Calculations on Mg2STe (Cm) with hybrid DFT (HSE06) yield a calculated minimum direct band gap of 2.750 eV.
With DFT (PBEsol), we obtain for ScCuS₂(112̄0) surface (P3m1) (film thickness 7.4 Å) an electron affinity of 3.64 eV.
Calculations on the (100) surface of MgCdZn3Se5 (Imm2) (4.1 Å film) with PET-OMat-S (machine-learned potential) yield a specific surface energy of 0.25 J/m².
With MACE-MPA-0 (machine-learned potential), we obtain for Si₂GeO₆ (C222) (remark: doubtful: the cell and its end members may not have kept one structure) a mixing enthalpy with respect to P6222 SiO₂ and P6222 GeO₂ of 4.015 meV per atom.
Calculations on AlGa₃SeS₃ (P3m1) with PBE+D3(BJ) yield a hole effective mass (harmonic mean over directions) of 0.429 m_e.
With PET-OMat-S (machine-learned potential), we obtain for MoRuN₂ (P6₃/mmc) a bulk elastic modulus of 285 GPa.
With PBE+D3(BJ), we obtain for a sheet of In2GaTe4 (P3m1) (2 layers) a mean NN distance of 2.778 Å, a vertical distance between the top and bottom atoms of 25.55 Å and an avg. interlayer spacing of 14.30 Å.
With DFT (PBEsol), we obtain for β-Li₃PO₄ (Pmn2₁) a calculated bandgap of 5.95 eV. Measurements on Li3PO4 (γ, Pnma) find a band gap of 8.0 eV (single crystal).
With DFT (r2SCAN), we obtain for ordered In₀.₇₅Al₀.₂₅Se (I4̄2m) (remark: doubtful: so small a gap may close between the k-points) a calculated bandgap of 0.03 eV.
Calculations on a neutral vacant S site (next to 3 V) in CrVS₄ (P6̄m2) (supercell size: 24 atoms) with DFT (LDA) yield an electronic DOS in a window of about ±0.4 eV centered on the Fermi energy of 0.279 states/eV per atom and a largest local magnetic moment (spin contribution) of 0.003 μB.
With HSE06@PBE, we obtain for zinc-blende SnC(1 1 0) surface (F4̄3m) (hydrogen-terminated film, 7.2 Å thick) an electron affinity of 2.18 eV.
With PW91, we obtain for LaSi₂TaO₈(1 0 0) surface (I4̄m2) (film thickness 6.9 Å) (remark: doubtful: it includes the strain energy of another functional's geometry) a specific surface energy of 0.48 J/m².
With DFT (PBEsol), we obtain for the (11-20) surface of CdSiCS (P3m1) (8.3 Å film) an electron affinity of 4.04 eV.
With PET-OMat-S (machine-learned potential), we obtain for La₂AuZn (P4/mmm) an elastic tensor component C44 of 21.51 GPa, a ν (Hill average) of 0.332, a vL (polycrystal) of 3.035 km/s, a transverse elastic wave velocity in the polycrystal of 1.523 km/s and a ΘD (elastic) of 169.9 K.
Calculations on MgPbSeTe(112̄0) surface (R3m) (film thickness 8.5 Å) with DFT (LDA) yield a calculated bandgap of 1.48 eV.
Calculations on HfWO5 (Cc) with DFT (PBE) (remark: doubtful: it includes the strain energy of another functional's geometry) yield a formation energy of -2.74 eV atom⁻¹.
Calculations on a 2D form of rhombohedral graphite (C) (R3̄m) (number of layers: 3) with DFT (LDA) yield a workfunction of 4.46 eV. Experiment gives C (graphene, P63/mmc) a work function of 4.5 eV (monolayer, UPS).
Calculations on a neutral In vacancy (site 2 of 2) in Ni6In2BiSb (P2) (30-atom cell, from the pure elements) with DFT (LDA) (remark: doubtful: it includes the strain energy of another functional's geometry) yield a formation energy E_f of 2.90 eV.
Calculations on the (1 1 1) surface of damiaoite (PtIn₂) (film thickness 11.2 Å) with SevenNet-l3i5 (machine-learned potential) yield a specific surface energy of 0.58 J/m².
Calculations on Ti₂GeO₆ (C2) with DFT (PBEsol) yield a density of 2.857 g/cc, a mean NN distance of 1.771 Å, a cell length b of 5.600 Å, an interaxial angle β in the conventional cell of 92.49 deg and an average bond length from Ti to its 4 closest atoms of 1.809 Å.
Calculations on KMgBi(1 0 0) surface (P4/nmm) (film thickness 12.2 Å) with DFT (PBEsol) yield a VBM depth below vacuum of 3.59 eV.
Calculations on a (001) film of PdSi (about 12 Å thick) with DFT (r2SCAN) yield a workfunction of 4.66 eV.
With PBE+D3(BJ), we obtain for a 2D form of ReSTe (R3m) (1-layer slab) an electronic DOS in a window of about ±0.2 eV centered on the Fermi energy of 0.754 states/eV per atom.
Calculations on B1 YSb(0 0 1) surface (film thickness 18.4 Å) with PET-OMat-S (machine-learned potential) yield a specific surface energy of 0.52 J/m².
Calculations on ordered V₃Ge₀.₅Si₀.₅ (Pm3̄) with DFT (PBEsol) yield a V/N of 12.8 Å^3/atom.
With DFT (PBE), we obtain for Sn at the Al position in PtCuAl₄ (I422) (substitution level 1/16) (remark: doubtful: it includes the strain energy of another functional's geometry) a substitutional energy of 0.58 eV.
With DFT (PBEsol), we obtain for F at the O position in ZnO (substitution level 1/18) a cell parameter a of 3.246 Å, a lattice constant c of 5.251 Å, a ⟨d⟩ from the doped site to its 4 NNs of 2.171 Å and a volume change per atom of 1.695 %.
Calculations on Ni₃Sn₄(1 1 0) surface (C2/m) (film thickness 7.7 Å) with optB88-vdW yield a workfunction of 4.44 eV.
Calculations on a 2D form of SnGe₂S₃Se₃ (P31m) (number of layers: 2) with r2SCAN+rVV10 (remark: doubtful) yield an electron affinity of 5.40 eV.
Calculations on GeSi₂N₄(0 1 0) surface (P2₁/m) (film thickness 4.5 Å) with HSE06@PBE yield a calculated bandgap of 1.76 eV.
Calculations on As at the Si position in Li₂Si (R3̄m) (substitution level 1/8) with DFT (r2SCAN) yield a substitutional energy of -1.24 eV.
With DFT (PBEsol), we obtain for a neutral vacant La site in LaCuSb₂ (P4/nmm) (relative to the pure elements, supercell of 32 atoms) a formation energy E_f of 4.40 eV.